| compound | symmetry | system | experiment | functional | remark | result |
|---|---|---|---|---|---|---|
| Al₄Cu₃PdLa₂ | P-4m2 | Si incorporated on the Al sublattice (Si(Al)) (site 1 of 3), 1-in-16 replacement | - | r2SCAN meta-GGA | - | a-axis length 4.295 Å; lattice constant c 10.21 Å; doped-site bond distance d_avg, averaged over the 4 nearest neighbours 2.452 Å; relative change in volume per atom -0.604 % |
| Ge2SSe | P21/c | sheet, 2 layers | Ge2SSe (alloy, Pnma): ionisation energy = 5.6 eV (XPS) | DFT-LDA | - | ionization energy 4.99 eV |
| MnMgP (100) | P4/nmm | 9.3 Å thick layer | - | HSE06 hybrid DFT | doubtful: it includes the strain energy of another functional's geometry | surface energy γ 0.82 J m-2 |
| α-CaB₂H₈ | Fddd | neutral B vacancy (V(B)), 44-atom supercell, referenced to the pure elements | - | AM05 | doubtful: it includes the strain energy of another functional's geometry | energy of formation 2.85 eV |
| Pd2As3N | P21 | - | - | PBEsol+DMFT | - | largest long-lived d-shell local moment in the paramagnetic state 0.011 μ_B; largest equal-time local magnetic moment of any d shell 0.841 μ_B; mass enhancement factor 1.012 |
| CsKI2O6 | Pm | - | - | GGA-PBEsol | doubtful: two programs disagree under PBEsol | formation enthalpy -1.11 eV atom⁻¹ |
| TaSn₂Se₆ | R-3 | - | - | r2SCAN+D3(BJ) | - | formation enthalpy -0.57 eV atom⁻¹ |
| Au₄Si | - | (110) slab, around 8 Å in thickness | - | GGA-PBEsol | - | a-axis length 5.527 Å; b lattice parameter 7.966 Å; mean nearest-neighbour distance 2.422 Å; vertical distance between the top and bottom atoms 6.820 Å |